Calculated properties

According to PBEsol, the gallium orthoniobate (110) surface (space group #30) (8.5-Å-thick slab) has a CBM depth below vacuum of 5.18 eV. At the PBEsol level, a (100) film of SrAu2Al2 (about 9 Å thick (on the ordered crystal's own axes)) shows a WF of 3.77 eV. At the HSE06 level, Nb1 Pt7 (space group #2) shows a theoretical band gap of 0.00 eV. According to r2SCAN+D3(BJ)-ATM, Ag1 Sc1 Se1 Sr1 Te2 (space group #63) has a formation energy per atom of -1.41 eV/atom. At the HISS level, substitutional iridium on the cobalt site in Co1 Cu1 Ni1 Si1 (space group #216) (1-in-8 replacement) shows a density of states within about 0.4 eV of the Fermi energy of 0.247 states/eV per atom and a spin polarisation near the Fermi level of -18.11 %. At the r2SCAN+D3(BJ)-ATM level, the neutral fluorine vacancy in sodium hexafluorobismuthate (space group #148) (32-atom supercell) shows a theoretical largest E<sub>g</sub> near the Fermi energy of 3.566 eV and a theoretical energy of the lowest unoccupied state relative to the highest occupied state of 0.918 eV. According to HSE06, ordered MgSe<sub>0.75</sub>S<sub>0.25</sub> (space group #215) (remark: doubtful: the differences between the cells may be largely numerical noise or rounding) has a bulk modulus B of 48 GPa. At the PBEsol level, the neutral gold vacancy in Au2 Gd1 In1 (space group #225) (32-atom supercell) shows a mean outward relaxation of the nearest neighbours around the defect of -0.019 Å and a greatest distance moved by any host atom of 0.059 Å. According to MEAM (force field), the Fe7 Mn1 (010) surface (space group #65) (3.9-Å-thick slab) has a specific surface energy of 2.24 J/m^2. According to r2SCAN, the neutral zinc vacancy in Al2 Pd1 Sc4 Zn1 (space group #166) (32-atom supercell) has a density of states within about 0.4 eV of the Fermi energy of 0.630 states/eV per atom. At the PET-MAD-S 1.6+D3(BJ) (machine-learned potential) level, Cs2SnCl6 (space group P-3m1) (remark: without LO-TO splitting) shows a highest optical phonon frequency at Γ of 292 cm^-1. When Cs2SnCl6 (vacancy-ordered double perovskite, Fm-3m) is measured, the highest zone-centre phonon is 308 cm⁻¹ (powder, Raman spectroscopy). At the rVV10 level, Ge1 Nb1 Te4 (space group #36) shows a wavenumber of the lowest-lying optical phonon at the Brillouin zone centre (negative if imaginary) of -26.41 cm^-1. According to HSE06, substitutional silver on the zinc site (6-fold site) in Hf3 N1 Zn3 (space group #227) (1-in-12 replacement) has a density of states within about 0.4 eV of the Fermi energy of 0.498 states/eV per atom. At the r2SCAN level, Rh substituting for Mo in A15 Mo3Si (space group Pm-3n) (1 in 24) shows a unit cell dimension a of 4.882 Å, a mean distance between the dopant and its 14 nearest neighbours of 2.841 Å and a change in average atomic volume of -0.159 %. At the HSE06 level, substitutional cadmium on the gallium site in As4 Ga2 Mg1 Sn1 (space group #121) (1-in-10 replacement) shows a theoretical largest E<sub>g</sub> near the Fermi energy of 1.081 eV and a theoretical energy of the lowest unoccupied state relative to the highest occupied state of 0.000 eV. According to r2SCAN+D3(BJ), substitutional nitrogen on the oxygen site (site 1 of 3) in O5 Se1 U1 (space group #11) (1-in-20 replacement) has a theoretical largest E<sub>g</sub> near the Fermi energy of 1.694 eV and a theoretical energy of the lowest unoccupied state relative to the highest occupied state of 1.694 eV.